According to r²SCAN, Fe2P-type Pt2Ge has a density of 16.53 g/cm3, an average distance from each atom to its closest neighbor of 2.485 Å, a unit-cell parameter a of 6.724 Å, a lattice constant c of 3.561 Å and an average bond length from Ge to its 3 closest atoms of 2.472 Å. In experiments on Pt2Ge (P-62m), a = 6.683, c = 3.527 Å (Fe2P type). According to r²SCAN, LaY3Zr4O14 [R-3m] has a density of 5.578 g/cm3, an average distance from each atom to its closest neighbor of 2.140 Å, a unit-cell parameter a of 7.484 Å, a lattice constant c of 18.31 Å, an average bond length from La to its 8 closest atoms of 2.521 Å and an average bond length from Y to its 8 closest atoms of 2.462 Å. According to PBE, Y2In2Sc4Al3GaN12 [C2] has a density of 5.425 g/cm3, an average distance from each atom to its closest neighbor of 2.137 Å, a unit-cell parameter a of 10.51 Å, a unit cell dimension b of 9.534 Å, a lattice constant c of 5.597 Å and a β (conventional cell) of 98.31 °. According to r²SCAN, KNa2TaNb2O9 [Pm] has a density of 5.252 g/cm3, an average distance from each atom to its closest neighbor of 2.044 Å, a unit-cell parameter a of 5.662 Å, a unit cell dimension b of 3.942 Å, a lattice constant c of 8.867 Å and a β (conventional cell) of 107.8 °. At the PBEsol level, HfTa3Se8 [Pmmm] shows a density of 8.049 g/cm3, an average distance from each atom to its closest neighbor of 2.540 Å, a unit-cell parameter a of 3.488 Å, a unit cell dimension b of 8.931 Å, a lattice constant c of 8.962 Å and an average bond length from Se to its 3 closest atoms of 2.569 Å. At the PBEsol level, K2ZrF6 [C2/c] shows a density of 3.670 g/cm3, a unit-cell parameter a of 6.518 Å, a unit cell dimension b of 11.38 Å, a β (conventional cell) of 90.43 ° and an average bond length from Zr to its 8 closest atoms of 2.114 Å. In the lab, K2ZrF6 (C2/c) shows a density of 3.48 g/cm³ (monoclinic, 293 K) and a = 6.566, b = 11.444, c = 6.942 Å (295 K, synchrotron powder X-ray diffraction, on the paper's own axes). According to PBEsol, Cs2Pd3S4 [Fmmm] has a density of 5.075 g/cm3, an average distance from each atom to its closest neighbor of 2.617 Å, a unit-cell parameter a of 6.265 Å, a unit cell dimension b of 10.62 Å, a lattice constant c of 14.04 Å and an average bond length from Pd to its 4 closest atoms of 2.338 Å. In the lab, it shows a = 6.275 Å (diffraction, on the paper's own axes). In the lab, Cs2Pd3S4 (C2/m) shows a density of 4.93 g/cm³ (pycnometry). According to PBEsol, Hf2Nb2C2PN [I4/mmm] has a density of 9.996 g/cm3, an average distance from each atom to its closest neighbor of 2.247 Å, a unit-cell parameter a of 4.694 Å, a lattice constant c of 9.226 Å, an average bond length from N to its 6 closest atoms of 2.276 Å and an average bond length from P to its 6 closest atoms of 2.390 Å. At the PBEsol level, LaSiGeTaO8 [I-4m2] shows a density of 6.148 g/cm3, an average distance from each atom to its closest neighbor of 1.801 Å, a unit-cell parameter a of 6.951 Å, a lattice constant c of 6.132 Å and an average bond length from Si to its 4 closest atoms of 1.672 Å. At the PBE level, SrPt3O4 [Pm-3n] shows a density of 11.77 g/cm3, an average distance from each atom to its closest neighbor of 2.153 Å, a unit-cell parameter a of 5.924 Å and an average bond length from Sr to its 8 closest atoms of 2.565 Å. At the PBEsol level, Ba2Mg4PbSb3 [P-4m2] shows a density of 5.317 g/cm3, an average distance from each atom to its closest neighbor of 3.031 Å, a unit-cell parameter a of 5.187 Å, a lattice constant c of 10.96 Å, an average bond length from Pb to its 4 closest atoms of 2.900 Å and an average bond length from Sb to its 4 closest atoms of 2.902 Å. At the PBEsol level, Ti2Nb2CN3 [I4/mmm] shows a density of 6.914 g/cm3, an average distance from each atom to its closest neighbor of 2.140 Å, a unit-cell parameter a of 4.312 Å, a lattice constant c of 8.670 Å, an average bond length from N to its 6 closest atoms of 2.166 Å and an average bond length from C to its 6 closest atoms of 2.142 Å. According to PBEsol, Ca2MgCdN2I2 [Cmm2] has a density of 4.067 g/cm3, an average distance from each atom to its closest neighbor of 2.344 Å, a unit-cell parameter a of 7.624 Å, a unit cell dimension b of 7.979 Å, a lattice constant c of 6.695 Å and an average bond length from Mg to its 2 closest atoms of 2.044 Å. At the r²SCAN level, LaY3Ta2Nb2O16 [C2] shows a density of 6.598 g/cm3, an average distance from each atom to its closest neighbor of 1.963 Å, a unit-cell parameter a of 7.725 Å, a unit cell dimension b of 11.10 Å, a lattice constant c of 7.110 Å and a β (conventional cell) of 93.00 °. According to LDA, Sn3SiGe4 [P-43m] has a density of 5.431 g/cm3, an average distance from each atom to its closest neighbor of 2.497 Å, a unit-cell parameter a of 5.909 Å, an average bond length from Si to its 4 closest atoms of 2.433 Å and an average bond length from Sn to its 4 closest atoms of 2.603 Å. According to PBEsol, InGaAl2Se6 [R3] has a density of 5.439 g/cm3, an average distance from each atom to its closest neighbor of 2.543 Å, a unit-cell parameter a of 6.540 Å, a lattice constant c of 17.61 Å, an average bond length from In to its 6 closest atoms of 2.737 Å and an average bond length from Ga to its 6 closest atoms of 2.595 Å. At the PBE level, CaSi4 [Fmmm] shows a density of 2.702 g/cm3, an average distance from each atom to its closest neighbor of 2.611 Å, a lattice constant c of 8.690 Å and an average bond length from Si to its 5 closest atoms of 2.568 Å. According to PBE+D3(BJ), Hf3ZrSe3STe4 [Cm] has a density of 7.379 g/cm3, an average distance from each atom to its closest neighbor of 2.701 Å, a unit-cell parameter a of 26.35 Å, a unit cell dimension b of 3.778 Å, a lattice constant c of 6.551 Å and a β (conventional cell) of 104.0 °. According to PBEsol, CoNi2Sn2S2 [C2/m] has a density of 7.307 g/cm3, an average distance from each atom to its closest neighbor of 2.304 Å, a unit-cell parameter a of 9.261 Å, a unit cell dimension b of 5.389 Å, a lattice constant c of 5.300 Å and a β (conventional cell) of 124.8 °. According to PBEsol, Pb2GeSi9C12 [P3m1] has a density of 5.291 g/cm3, an average distance from each atom to its closest neighbor of 1.930 Å, a unit-cell parameter a of 6.395 Å, a lattice constant c of 7.833 Å, an average bond length from Pb to its 4 closest atoms of 2.159 Å and an average bond length from Ge to its 4 closest atoms of 1.986 Å. According to PBEsol, BaSrZrPbO6 [F-43m] has a density of 6.915 g/cm3, an average distance from each atom to its closest neighbor of 2.254 Å, a unit-cell parameter a of 8.410 Å, an average bond length from Ba to its 12 closest atoms of 2.974 Å and an average bond length from Sr to its 12 closest atoms of 2.974 Å. According to PBE, CsGeI3 [P4/mbm] has a density of 4.497 g/cm3, an average distance from each atom to its closest neighbor of 3.222 Å, a unit-cell parameter a of 8.456 Å, a lattice constant c of 6.055 Å and an average bond length from Ge to its 6 closest atoms of 3.009 Å. According to r²SCAN, AgAuCu2In8 [P422] has a density of 8.906 g/cm3, an average distance from each atom to its closest neighbor of 2.844 Å, a unit-cell parameter a of 6.783 Å, a lattice constant c of 5.473 Å, an average bond length from Ag to its 10 closest atoms of 2.869 Å and an average bond length from Au to its 10 closest atoms of 2.866 Å. According to PBE, Ti6AlInN2 [P4/mmm] has a density of 5.251 g/cm3, an average distance from each atom to its closest neighbor of 2.247 Å, an average bond length from Al to its 12 closest atoms of 2.922 Å and an average bond length from In to its 12 closest atoms of 2.970 Å.